formula, symmetry, experiment, method, V/N [A^3/atom]
ScAlCO, P3m1, "ScAlCO (R-3m): volume 11.55 Å³/atom (293 K, diffraction)", r²SCAN+rVV10, 11.6
trigonal Ti₃Ni₂Sn₃, P3m1, -, r²SCAN+rVV10, 18.3
orthorhombic MgTa₃N₄, Pmma, -, r2SCAN meta-GGA, 10.3
CaSc2O4, Fd-3m, CaSc2O4 (Pnma): volume 12.20 Å³/atom (diffraction), r2SCAN meta-GGA, 13.3
Y7ZrW4N16, P-1, -, r2SCAN meta-GGA, 15.2
orthorhombic TiTaO₄, Cmm2, -, r2SCAN meta-GGA, 11.2
rhombohedral palladium disulfide (PdS₂), R3̄m, PdS2 (Pbca): volume 18.99 Å³/atom (diffraction), r²SCAN+rVV10, 19.5
triclinic Rb₄SnO₄, P1̄, "volume 22.45 Å³/atom (293 K, diffraction)", r2SCAN meta-GGA, 22.6
monoclinic Si₃As, C2/m, -, r²SCAN0, 21.7
orthorhombic PdTa₂O₆, Immm, -, r²SCAN+rVV10, 12.2
monoclinic Tl₄SrPbTi₂S₈, P2, -, r²SCAN+rVV10, 26.4
monoclinic V₂W₃O₁₄, P2₁/c, -, r²SCAN+U, 14.0
stannite Cu₂CdSiTe₄, I4̄2m, -, HSE06+D3, 26.8
rhombohedral Cs₄BeSb₂, R3̄m, -, r²SCAN+rVV10, 49.2
tetragonal BaLa₂ZnTe₅, I4/mcm, -, r²SCANh, 33.5
tetragonal Sr₂TiWN₄, P4mm, -, r2SCAN meta-GGA, 14.9
Ga4Ge2As4H5BrCl4, P3m1, -, r²SCAN+rVV10, 21.7
Ra3Ac(BO3)3, R-3, -, r2SCAN meta-GGA, 16.3
orthorhombic iodine trichloride (ICl₃), P2₁2₁2₁, "ICl3 (P-1): volume 29.24 Å³/atom (123 K, diffraction)", HSE06+D3, 30.2
BePt2S3, I-4m2, -, HSE06 hybrid DFT, 17.2
WBO3, R-3c, -, HSE06 hybrid DFT, 10.0
VRuRh3Ir, Amm2, -, r2SCAN meta-GGA, 13.6
monoclinic CuHgGaTe₃, Cm, -, r2SCAN meta-GGA, 29.8
orthorhombic CaCuO₂, Cmcm, -, r²SCAN+U+rVV10, 12.3